Si$_3$C$_2$Ge in P6$_3$mc
functional: r2SCAN+D3(BJ)
near-Fermi-level density of states (DOS, window half-width ≈ 0.4 eV): 0.210 states/eV per atom

RbKCl$_2$ in P4/mmm, +0.5% strain applied along the [100] axis
functional: DFT (PBE)
remark: without LO-TO splitting
ω$_{max}$(Γ): 134 cm^-1

LaAgCoGe$_2$ in I$\bar{4}$m2
functional: RPBE
theoretical band gap: 0.00 eV

Pt6PbSb in P4/mmm
functional: DFT (r2SCAN)
remark: doubtful: it includes the strain energy of another functional's geometry
formation enthalpy: -0.11 eV/atom

BaSrZr2O6 in P4/mmm, at 4.5 GPa
functional: rSCAN
atomic volume: 14.2 Å³/atom

4H-silicon carbide, +2.4% equibiaxial strain in (0001)
functional: HSE06@PBE
theoretical E$_g$ (direct): 4.300 eV
observed: unstrained SiC (cubic, F-43m): smallest direct gap 6.0 eV (300 K)

Mn$_2$FeNi$_9$ in P4/mmm
functional: DFT-LDA
magnetic moment per atom: 1.17 Bohr magnetons per atom

Zn3S2Te in P3m1
functional: DFT-LDA
elastic constant C$_{13}$: 52.00 GPa
elastic constant C$_{33}$: 139.5 GPa
elastic constant C$_{44}$: 22.93 GPa
polycrystalline Poisson's ratio ν (Hill average): 0.340
speed of sound (longitudinal, polycrystalline): 4.817 km/s
speed of sound (shear waves, polycrystal): 2.371 km/s

RbScCuN$_2$ in P$\bar{4}$m2
functional: SevenNet-0 (machine-learned potential)
formation enthalpy: -0.40 eV/atom

Sr$_3$Hf$_2$SnO$_9$ in P$\bar{3}$m1
functional: DFT (PBEsol)
atomic volume: 13.6 Å³/atom

Pt$_5$NiGe$_3$Si in Amm2, +1.5% shear deformation between [010] and [100]
functional: DFT (PBE)
near-Fermi-level density of states (DOS, window half-width ≈ 0.2 eV): 0.404 states/eV per atom
E(ε) − E(0): 0.574 meV/atom
τ: 0.788 GPa

GaAlN$_2$ in P3m1, -0.8% equibiaxial strain in (0001)
functional: DFT (r2SCAN)
theoretical E$_g$ (direct): 3.087 eV

Ti$_3$V$_3$GaGe in R3
functional: DFT (PBE)
atomic volume: 14.9 Å³/atom

tetragonal lead titanate
functional: DFT (PBE)
crystallographic density D$_x$: 7.146 g cm⁻³
average nearest-neighbor distance: 1.990 Å
unit cell dimension a: 3.840 Å
c lattice constant: 4.775 Å
⟨d$_{NN}$⟩ (Pb site, 12-fold coordination): 2.929 Å
observed: density 7.9 g/cm³ (single crystal), a = 3.899, c = 4.153 Å (tetragonal perovskite, 298 K)

L12 La3In in Pm-3m, +1% biaxial strain in the (110) plane
functional: MACE-MPA-0 (machine-learned potential)
E(ε) − E(0): 1.545 meV/atom
mean in-plane stress (negative in compression): 0.747 GPa

FeGa3 in P42/mnm, +1.5% biaxial strain in the (001) plane
functional: DFT (PBE)
directional harmonic mean hole mass ⟨1/m$_h$*⟩⁻¹: 1.200 m_0
E(ε) − E(0): 3.622 meV/atom
mean in-plane stress (negative in compression): 2.544 GPa

wurtzite GaN in P63mc
functional: optB88-vdW
remark: without LO-TO splitting
ω$_{max}$(Γ): 656 cm^-1
observed: highest zone-centre phonon 692 cm⁻¹ (300 K, inelastic x-ray scattering)

Al4Ga3As7 in R3m
functional: DFT (PBE)
atomic volume: 23.6 Å³/atom

SnPbI$_4$ in P2/m
functional: PBE+rVV10L
theoretical E$_g$ (direct): 1.869 eV

gallium arsenide, -1.2% equibiaxial strain in (110)
functional: DFT (PBE)
remark: doubtful: the gap is so narrow that the bands may be inverted
directional harmonic mean hole mass ⟨1/m$_h$*⟩⁻¹: 0.068 m_0
observed: unstrained GaAs (F-43m): hole mass 0.5 m_e (298 K)

GeSi5 in Imm2, at 2 GPa
functional: DFT (r2SCAN)
theoretical band gap: 0.72 eV

antifluorite Na2Se in Fm-3m, +1% uniaxial strain along [001]
functional: MS2
E(ε) − E(0): 0.291 meV/atom
σ (uniaxial, tension positive): 0.410 GPa

Sr$_3$SiSe in P3m1, pressure: 1 GPa
functional: DFT (PBEsol)
remark: doubtful
directional harmonic mean hole mass ⟨1/m$_h$*⟩⁻¹: 0.382 m_0

Bi$_2$Te$_2$S, two-dimensional (2D) nanosheet
functional: PBE+rVV10L
ionization potential: 5.51 eV

InGa$_3$O$_6$ in Cm, -2% strain applied along the [100] axis
functional: vdW-DF2
effective mass of electrons: 0.16 m_0

InF3 in Pm-3m, -3% biaxial strain in the (110) plane, other dimensions held
functional: DFT-LDA
theoretical band gap: 4.08 eV
observed: unstrained InF3 (R-3c): band gap 8.2 eV

TiMoS5 in Pmn21, at 1 GPa
functional: RPBE
remark: doubtful: the cell's symmetry or starting geometry may have kept it from a lower structure
near-Fermi-level density of states (DOS, window half-width ≈ 0.4 eV): 0.471 states/eV per atom

HfMoCAs in P3m1
functional: DFT (PBE)
near-Fermi-level density of states (DOS, window half-width ≈ 0.2 eV): 0.468 states/eV per atom
mean carrier speed at the Fermi energy: 3.311 10⁵ m/s

Ag$_3$Au in Pm$\bar{3}$m, with the lattice vectors of Ag$_3$In
functional: PET-OMAD-S (machine-learned potential)
lowest optical phonon frequency at Γ (imaginary shown as negative): 90.39 cm^-1

B2 RuGa in Pm-3m
functional: DFT (PBEsol)
near-Fermi-level density of states (DOS, window half-width ≈ 0.2 eV): 0.921 states/eV per atom
mean carrier speed at the Fermi energy: 4.713 10⁵ m/s

magnesium tantalate in Cmmm
functional: DFT (PBEsol)
crystallographic density D$_x$: 7.753 g cm⁻³
average nearest-neighbor distance: 1.950 Å
unit cell dimension a: 6.614 Å
b-axis lattice constant: 6.728 Å
c lattice constant: 9.283 Å

PbGeC$_2$ in P$\bar{4}$m2, ε = +2% along [110], all other strain components zero
functional: HSE06@PBE
theoretical E$_g$ (direct): 0.948 eV